Calculated properties

* orthorhombic Mg2AlSbN4 [No. 31], uniaxial strain ε = +1.5% along [001]: r2SCAN hole conductivity effective mass (directional harmonic mean) 1.397 m0, strain energy 1.833 meV/atom, σ_uniaxial (tensile > 0) 3.376 GPa
* orthorhombic TlTaF8 [No. 38]: GW (G₀W₀@r²SCAN) optical absorption threshold at 10 per micron 6.296 eV, optical reflectance for 589 nm light 5.360 %, n(589 nm) 1.603, imaginary refractive index (589 nm) 0.000, n(193 nm) 1.847, imaginary refractive index (193 nm) 0.165
* epsilon-Cu3Sn [No. 59], uniaxial strain ε = +1.2% along [010]: PBEsol average volume per atom 13.9 Å³/atom; vs experiment: unstrained Cu3Sn (Pmmn): volume 14.05 Å³/atom (diffraction)
* tetragonal Y5BSe4 [No. 87]: HSE06 calculated E_g 0.00 eV
* rhombohedral MgCdHg2Te4 [No. 160]: r2SCAN hole conductivity effective mass (directional harmonic mean) 0.089 m0, Voigt–Reuss–Hill shear modulus 13.86 GPa, VRH Young's modulus 37.24 GPa, c11 62.76 GPa, c12 30.73 GPa
* orthorhombic ordered Sn0.5Ge0.5 [No. 38]: PBEsol+SOC average DOS within approximately ±0.2 eV of the Fermi level 0.391 states/eV per atom
* orthorhombic BaAgGa2 [No. 63]: r²SCAN+SOC average DOS within approximately ±0.2 eV of the Fermi level 0.450 states/eV per atom
* hexagonal Mg2CoSn [No. 194]: PET-OMat-S (machine-learned potential) (remark: without LO-TO splitting) highest Γ-point phonon frequency 275 cm^-1